- orthorhombic Mn2GeS4 [No. 62]: r2SCAN volume 20.2 Å³ per atom [measured: volume = 20.55 Å³/atom (diffraction)]
- tetragonal Au7CdAl2 intermetallic [No. 139]: r2SCAN volume 18.2 Å³ per atom
- weberite-type Na2Te2O7: r2SCAN volume 12.4 Å³ per atom
- tetragonal potassium aluminum hydride (KAlH4) [No. 123]: r2SCAN volume 11.8 Å³ per atom [measured: KAlH4 (I41/a): volume = 15.62 Å³/atom (diffraction)]
- pyrochlore Sm2Zr2O7: HSE06 volume 13.5 Å³ per atom
- orthorhombic LiMgSbO4 [No. 74], non-spin-polarized: r²SCAN+rVV10 volume 11.2 Å³ per atom
- K3Li3P2 [R-3m]: r2SCAN volume 26.6 Å³ per atom
- orthorhombic Cd4Se3S [No. 31]: r²SCAN+rVV10 volume 27.5 Å³ per atom
- orthorhombic calcium iridium germanide (Ca3Ir2Ge3) [No. 63]: r2SCAN volume 20.7 Å³ per atom
- trigonal yttrium hafnium nitride (YHf2N3) [No. 164]: r2SCAN volume 12.4 Å³ per atom
- AlB2-type ScB2: r2SCAN volume 10.1 Å³ per atom [measured: volume = 10.08 Å³/atom (diffraction)]
- rhombohedral Cd5Te4Se [No. 160]: r²SCAN+rVV10 volume 33.3 Å³ per atom